DFT results

Q: What does HSE03 give for titanium dioxide-II (1 0 0) (No. 60) (6.9 Å thin film)?
A: The calculated band gap is 3.72 eV.
Experiment gives TiO2 (Pbcn) an optical gap of 3.18 eV (nanostructure, roughly, taken as an indirect gap, at an unstated temperature, by EELS and diffuse reflectance, on a nanocrystalline powder).

Q: What does rev-vdW-DF2 give for Ge3SnSi2N8 (No. 6)?
A: The calculated band gap is 2.02 eV.

Task: estimate the HSE06@PBE result for Ge2N2O (0 1 0) (No. 9) (5.4 Å thin film).
Answer: calculated band gap 3.91 eV

Q: What does HSE06@PBE give for SnGe2S3Se3 (No. 157)?
A: The calculated band gap is 0.83 eV.

Q: What does HSE06 give for SrCu2B2O6 (No. 140) (remark: not the ground state)?
A: The calculated band gap is 3.27 eV.

Q: What does PBE give for the (10-10) surface of NiAu (R-3m) (5.7 Å film)?
A: The calculated band gap is 0.00 eV.

Q: What does PBE give for NbAu3 (Fm-3m)?
A: The calculated band gap is 0.00 eV.

Task: estimate the HSE06@PBE result for a (110) film of SiO2 (about 12 Å thick, with Se for the outermost O).
Answer: calculated band gap 3.83 eV

Task: estimate the PBE0@PBE result for a sheet of BN (P-6m2) (3 layers).
Answer: calculated band gap 6.45 eV
Experimentally, BN (P-6m2) has an optical gap of 5.83 eV (film, 1 layer, UV-vis absorption).

Task: estimate the LDA result for MgPb2Br6 (No. 162).
Answer: calculated band gap 1.99 eV

Q: What does PBE give for IrCuAl3 (No. 156)?
A: The calculated band gap is 0.00 eV.

Q: What does PBE give for gallium antimonide (GaSb) (remark: doubtful: so small a gap may close between the k-points)?
A: The calculated band gap is 0.06 eV.
In experiments on it, the band gap is 0.8 eV (80 K, optical absorption edge).